Computed values

formula  space group  system  functional  average volume per atom [Å^3/atom]  experimental value
HfNb<sub>3</sub>N<sub>4</sub>  #12  -  DFT-r2SCAN  10.9  -
AgAlSSe  #160  -3% biaxial strain in the (0001) plane  r²SCAN+D3(BJ)  22.4  -
HfSnO<sub>4</sub>  #65  -  DFT-PBEsol  12.3  -
HfZrTi<sub>2</sub>NbN<sub>5</sub>  #44  -  PET-OMAD-S (machine-learned potential)  10.5  -
Cs3CoBr5  I4/mcm  no spin  DFT-PBEsol  36.7  Cs3CoBr5 (I4/mcm): volume 37.39 Å³/atom (diffraction)
SrAuBi  #194  -  DFT-PBE  30.8  volume 28.80 Å³/atom (diffraction)
In3Ga2N4As  Imm2  -  PET-OMat-S (machine-learned potential)  16.4  -
Rb3MnCo2F9  P63/mmc  -  PBE+U  15.8  -
Ag6InSn  P4/mmm  +2% uniaxial strain along [001]  DFT-PBEsol  18.0  -
KScAu<sub>2</sub>Al<sub>2</sub>  #8  -  DFT-PBE  22.5  -
MgZn<sub>2</sub>O<sub>3</sub>  #8  Cm order with 39% unlike pairs  DFT-PBEsol  11.9  -
PtPd<sub>3</sub>SiGe<sub>3</sub>  #6  -  vdW-DF2  18.8  -
PtPdTe<sub>4</sub>  #12  +0.8% biaxial strain in the (001) plane  PET-MAD-S 1.6 (machine-learned potential)  26.1  -
AlGa2P2As  Imm2  -  DFT-PBE  21.7  -
YScAl2O6  I-42m  -  DFT-PBEsol  9.6  -
anti-Ruddlesden-Popper Ca<sub>4</sub>Sb<sub>2</sub>O  -  -  DFT-PBE  26.0  volume 25.53 Å³/atom (diffraction)
PtPdF8  C2  -  DFT-PBE  13.7  -
ordered ZnSe<sub>0.5</sub>Te<sub>0.5</sub>  #6  -1.5% biaxial strain in the (001) plane  Stillinger-Weber (force field)  25.1  -
GaAlP2  P3m1  at 6 GPa  PET-OMAD-S (machine-learned potential)  19.0  -
ScAlO<sub>3</sub>  #167  at 15 GPa  DFT-PBEsol  8.8  ScAlO3 (Pnma) at ambient pressure: volume 9.30 Å³/atom (diffraction)
ordered Mg<sub>0.5</sub>Zn<sub>0.5</sub>O  #8  -3% biaxial strain in the (001) plane  PET-OMat-S+D3(BJ) (machine-learned potential)  11.6  -
AgCuSnBi  P3m1  -  DFT-r2SCAN  22.4  -
TaNb<sub>2</sub>C<sub>3</sub>  #71  +2% biaxial strain in the (001) plane  PET-OMAD-S (machine-learned potential)  11.3  -
MgGa2SiO6  P-6m2  at 3 GPa  PBE+rVV10L  10.1  -